Calculated properties

BLYP predicts that DyCuGe (P63mc) has a formation energy from the elements of -0.64 eV atom⁻¹.
hybrid DFT (HSE06) gives Pd(IO3)2 (Pbca) (structure from r2SCAN with the rVV10 vdW correction) a theoretical direct band gap of 3.02 eV.
As measured, RbBr (Fm-3m) has a C44 of 3.82 GPa. rev-vdW-DF2 gives rocksalt RbBr (Fm-3m) a single-crystal elastic constant C33 of 37.3 GPa, a single-crystal elastic constant C44 of 3.7 GPa and a single-crystal elastic constant C66 of 3.7 GPa.
Measurements on Pd2ZrSn (Fm-3m) find a = 6.561 Å (cubic MnCu2Al-type full Heusler, 300 K, powder XRD). DFT (r2SCAN) gives Pd2ZrSn (Fm-3m) a cell length a of 6.595 angstrom.
rVV10 gives NaOsO3 (Pnma) a formation energy from the elements of -1.46 eV atom⁻¹.
DFT (r2SCAN) predicts that CuV2S4 (Fd-3m) has a formation energy from the elements of -1.00 eV atom⁻¹.
vdW-DF2 gives Mn3Ta2O8 (I41/a) (remark: in its own antiferromagnetic order) a magnetic moment of 0.00 Bohr magnetons per atom.
vdW-DF3-opt2 predicts that GdRh2Si2 (I4/mmm) (remark: in its own antiferromagnetic order) has a magnetic moment of 0.00 Bohr magnetons per atom.
In experiments on Sr2MgSi2O7 (P-421m), the formation enthalpy is -921.74 kcal/mol (298 K). optB88-vdW predicts that melilite-type Sr2MgSi2O7 has a formation energy from the elements of -3.24 eV atom⁻¹.
Experiment gives CuCl (F-43m) a band gap of 3.4 eV (direct). PBE0 predicts that zincblende CuCl (F-43m) has a theoretical direct band gap of 3.07 eV.
DFT (r2SCAN) gives Ni2ZrAl (Fm-3m) a V/N of 14.1 Å³/atom.
As measured, BaF2 (Fm-3m) has a = 6.19 Å. PBE+D3 gives fluorite-type BaF2 a cell length a of 6.207 angstrom.